[r2SCAN+D3(BJ)] MgInAl (space group #107), neutral magnesium on the aluminum site, supercell size: 27 atoms: density of electronic states g(E) within roughly 0.4 eV on either side of the Fermi level = 0.413 states/eV per atom
[vdW-DF2] Zn3V2O8 (space group Cmce), Sn substituting for V, 1 in 4 (remark: doubtful: the moment doesn't fit the electron count, so bands are partly filled on this k-mesh): calculated largest E_g near the Fermi energy = 2.627 eV, calculated gap between the highest occupied and lowest unoccupied levels = 0.000 eV; vs measured: undoped Zn3V2O8 (Cmce): band gap 2.96 eV (powder, UV-vis absorption edge with integrating sphere)
[TM] WIr2Al8(001) slab (space group #71), 11.0 Å thick film (remark: doubtful: it includes the strain energy of another functional's geometry): γ_surf = 2.26 J/m^2
[HSEsol] ordered Cd0.8Zn0.2S, slab cut parallel to the (010) plane, parent-cubic {110} orientation, thickness of about 10 Å, with replacement of the outermost sulfur by selenium: calculated energy band gap = 2.27 eV
[v2-sregTM] BaPd2GaSb (space group P4/nmm), (100) surface, 4.6 Å film: density of electronic states g(E) within roughly 0.2 eV on either side of the Fermi level = 0.523 states/eV per atom
[PET-OMat-S (machine-learned potential)] Sn5Te7 (space group #164), antimony replacing tin (site 2 of 3), 1 in every 15 substituted (remark: doubtful: it includes the strain energy of another functional's geometry): substitution energy E_sub = 0.20 eV
[DFT-HSE06] K2LiAg3V2O8 (space group #81): atomic volume = 15.2 Å3/atom
[DFT-HSE06] Bi5SbS3Te6, neutral sulfur vacancy defect (site 1 of 3) in a sheet, supercell size: 30 atoms (remark: doubtful: the cells may differ in a second way, such as a distortion that only some of them made, so their differences needn't come from the stated change): ionization energy = 5.20 eV